Calculated properties

[HSEsol] Cd1 Te2 Zn1 (P-4m2), uniaxial strain ε = +3% along [110]: theoretical bandgap = 1.50 eV
[r²SCAN+D3(BJ)] K2 O9 Ti4 (C2/m), pressurized to 16 GPa: theoretical bandgap = 3.60 eV; vs lab value: K2 O9 Ti4 (C2/m) at ambient pressure: band gap = 3.54 eV (optical absorption edge)
[LMBJ] PbGeO3 (Pmmn): theoretical bandgap = 3.64 eV; vs lab value: PbGeO3 (phase not stated): optical gap = 3.94 eV (powder, nanostructure, flower-like microstructures of nanorods 100-300 nm wide, optical absorption edge)
[HSE12] Nb2 Ni1 O6 (P42/mnm): theoretical bandgap = 4.05 eV; vs lab value: Nb2 Ni1 O6 (columbite-type orthorhombic, Pbcn): band gap = 2.2 eV
[DD-r²SCANH] CF4 phase II, pressurized to 4 GPa: theoretical bandgap = 17.43 eV
[HSE06] tetragonal PbWO4, +1% [001] uniaxial strain, lateral dimensions fixed: theoretical bandgap = 4.58 eV; vs lab value: unstrained PbWO4 (scheelite, I41/a): band gap = 3.9 eV
[PBEsol] O12 Si2 Y5 (C2/m), in the Y5Ge2O12 lattice: theoretical bandgap = 0.00 eV
[rev-vdW-DF2] Br6 Mn1 Ru1 (C2/m), (010)-plane biaxial strain: -0.8%: theoretical bandgap = 0.00 eV
[HSEsol] La1 O2 Sc1 Se1 (Cmcm), uniaxial strain ε = +2.4% along [100]: theoretical bandgap = 2.97 eV
[HSE06] Co1 Rh1 Si2 Sr2 (P-4m2), (001)-plane biaxial strain: +3.6%: theoretical bandgap = 0.00 eV
[r2SCAN] MnFe3N4 (Pmm2): theoretical bandgap = 0.00 eV
[PBEsol] Ba1 Ga2 O7 P2 (R32) (remark: doubtful: the cell's symmetry or starting geometry may have kept it from a lower structure): theoretical bandgap = 3.31 eV
[HSE06] Nb3Co4Ge4 (Immm): theoretical bandgap = 0.00 eV
[HSE06] Zn2Hg2SSe3 (P3m1), on the lattice of Cd2Hg2SSe3: theoretical bandgap = 0.60 eV
[r2SCAN] Zn2Cd2S2SeTe (Aem2): theoretical bandgap = 1.18 eV
[HSE06] Ti2AlC MAX phase (P63/mmc), uniaxial strain ε = -1% along [0001]: theoretical bandgap = 0.00 eV; vs lab value: unstrained Ti2AlC (MAX phase, P63/mmc): band gap = 0 eV (a metal, no gap)
[DD-r²SCANH] C6H2Cl2O4 (P21/c), (001)-plane biaxial strain: -1%: theoretical bandgap = 3.34 eV
[AM05] Fe4PtPd (F-43m), spins parallel: theoretical bandgap = 0.00 eV
[HISS] ScMn2In4 (I4/mmm): theoretical bandgap = 0.00 eV
[rev-vdW-DF2] Al4 Ge4 S1 Te3 (Pm): theoretical bandgap = 0.63 eV
[PBEsol] Cd2La3YO8 (Amm2) (remark: doubtful): theoretical bandgap = 0.72 eV
[mBEEF] Co2 Cu1 Sn2 (Pmma): theoretical bandgap = 0.00 eV
[HSE06] Co2 Mo4 Ta3 (P-3m1): theoretical bandgap = 0.00 eV
[HISS] 1T-SiTe2, +3% [11-20] uniaxial strain, lateral dimensions fixed: theoretical bandgap = 0.00 eV
[BEEF-vdW] ZrSn2PtSe8 (P2/m), at 4 GPa: theoretical bandgap = 0.00 eV
[HSE06] Mg5 Zn3 (Cmmm), in the Mg5Au3 lattice: theoretical bandgap = 0.00 eV
[r2SCAN] Ag1 Hf1 V1 (P4/nmm): theoretical bandgap = 0.00 eV
[rVV10] Nb2MoSe4Te2 (P3m1): theoretical bandgap = 0.00 eV
[HISS] Ag1 Ga1 S2 (P3m1), +3% [11-20] uniaxial strain, lateral dimensions fixed: theoretical bandgap = 1.85 eV; vs lab value: unstrained Ag1 Ga1 S2 (phase not stated): band gap = 2.7 eV (direct)
[r2SCAN] Ni4 Pt1 Ti5 (P4/mmm): theoretical bandgap = 0.00 eV
[sX-LDA] KCuBi2O2Se2 (P-4m2): theoretical bandgap = 1.32 eV
[r2SCAN] As3 Rh4 Sb1 Zr4 (P-43m): theoretical bandgap = 1.33 eV